[r2SCAN+rVV10] hexagonal GST147, Cu_Sb (site 1 of 2), 8.33% Cu: calculated largest Eg near the Fermi energy = 0.509 eV, calculated E_gap (HOMO-LUMO) = 0.000 eV [experiment: GeSb4Te7 (amorphous): optical gap = 0.5 eV (film, optical transmission)]
[DD-r2SCANH] PbCd3Se3Te (Pmm2), neutral Cd vacancy (next to 2 Se and 2 Te), 32-atom cell: calculated largest Eg near the Fermi energy = 1.659 eV, calculated E_gap (HOMO-LUMO) = 1.659 eV
[DFT-HSE06] lanthanum orthotantalate (LaTaO4) (Cmc2_1): calculated largest Eg near the Fermi energy = 4.968 eV, calculated E_gap (HOMO-LUMO) = 4.968 eV
[HLE17] InSiTe3 (P-31m): calculated largest Eg near the Fermi energy = 0.811 eV, calculated E_gap (HOMO-LUMO) = 0.811 eV
[WC] zinc-blende BP (F-43m): calculated largest Eg near the Fermi energy = 1.137 eV, calculated E_gap (HOMO-LUMO) = 1.137 eV [experiment: band gap = 2.1 eV (indirect)]
[PBE0] beta-KP2SbSe6, Ba_K, 1 in 4 (remark: doubtful): calculated largest Eg near the Fermi energy = 1.569 eV
[rev-vdW-DF2] Zr3Pt4Sb4 (I-42m), Va_Zr⁰ (site 2 of 2), 33-atom cell: calculated largest Eg near the Fermi energy = 0.627 eV, calculated E_gap (HOMO-LUMO) = 0.000 eV
[DFT-HSE06] hexagonal chromium disilicide, Mo_Cr, 1 in 9: calculated largest Eg near the Fermi energy = 1.287 eV, calculated E_gap (HOMO-LUMO) = 1.287 eV [experiment: undoped CrSi2 (C40, P6222): band gap = 0.35 eV (thermal gap, resistivity and Hall effect)]
[r2SCAN-L] Ag2In2S3Se (C2), Te_S (site 1 of 2), 1 in 12: calculated largest Eg near the Fermi energy = 0.545 eV, calculated E_gap (HOMO-LUMO) = 0.545 eV
[DFT-HSE06] Ga5AlAs5Sb (Pm), O_i⁰, 24-atom cell: calculated largest Eg near the Fermi energy = 1.069 eV, calculated E_gap (HOMO-LUMO) = 1.069 eV
[r2SCANh] MgCdZnO3 (C2/m), Ca_Mg, 1 in 6: calculated largest Eg near the Fermi energy = 2.120 eV, calculated E_gap (HOMO-LUMO) = 2.120 eV
[DFT-HSE06] Na2Te2O7 (Imma), Cl substituting for O (3-fold site), 1 in 28: calculated largest Eg near the Fermi energy = 1.828 eV, calculated E_gap (HOMO-LUMO) = 0.000 eV
[DFT-HSE06] Rb4CdZnSn2 (C2/m): calculated largest Eg near the Fermi energy = 0.611 eV, calculated E_gap (HOMO-LUMO) = 0.611 eV
[DFT (LDA)] In3GaP4 (Pm): calculated largest Eg near the Fermi energy = 0.401 eV, calculated E_gap (HOMO-LUMO) = 0.401 eV [experiment: In0.75Ga0.25P (P63mc): band gap = 1.6 eV (nanostructure, 10 K, photoluminescence assigned to band-to-band emission)]
[evGW0@r2SCAN] two-layer pseudowollastonite (monocalcium silicate), B_Si (site 1 of 2), 1 in 6 (remark: doubtful): calculated largest Eg near the Fermi energy = 4.298 eV
[rVV10] AgHS (Aem2): calculated largest Eg near the Fermi energy = 1.662 eV, calculated E_gap (HOMO-LUMO) = 1.662 eV
[GW (G0W0@r2SCAN)] BiTaO4 (Pnc2), Sn substituting for Bi, 1 in 4: calculated largest Eg near the Fermi energy = 1.466 eV, calculated E_gap (HOMO-LUMO) = 1.282 eV [experiment: undoped BiTaO4 (phase not stated): band gap = 2.6 eV]
[r2SCANh] K2AuCoO4 (Pm): calculated largest Eg near the Fermi energy = 2.948 eV, calculated E_gap (HOMO-LUMO) = 2.948 eV, largest atomic spin magnetic moment = 1.714 μ_B
[DFT-HSE06] Cu2CdSiS2Se2 (C2): calculated largest Eg near the Fermi energy = 1.880 eV, calculated E_gap (HOMO-LUMO) = 1.880 eV
[DFT-HSE06] Sn2Si3 (I-4m2), Bi_Sn (site 2 of 3), 1 in 12: calculated largest Eg near the Fermi energy = 0.362 eV, calculated E_gap (HOMO-LUMO) = 0.000 eV
[DFT-PBEsol] rubidium metaarsenite (RbAsO2) (Pbcm), Va_As⁰, 32-atom cell (remark: doubtful): calculated largest Eg near the Fermi energy = 1.481 eV
[TASK] Mg3CdSn2O6 (Pm), Li substituting for Sn (4-fold site), 1 in 4: calculated largest Eg near the Fermi energy = 1.616 eV, calculated E_gap (HOMO-LUMO) = 0.000 eV
[DSH] thortveitite-type Sc2Ge2O7 (C2/m), Bi substituting for Ge, 1 in 6 (remark: doubtful): calculated largest Eg near the Fermi energy = 3.353 eV
[DFT-HSE06] MgCd2ZnO4 (P2/m), Va_Zn⁰, 32-atom cell (remark: doubtful: the run may have ended in a false, metastable or unconverged electronic or spin state): calculated largest Eg near the Fermi energy = 2.191 eV, calculated E_gap (HOMO-LUMO) = 0.000 eV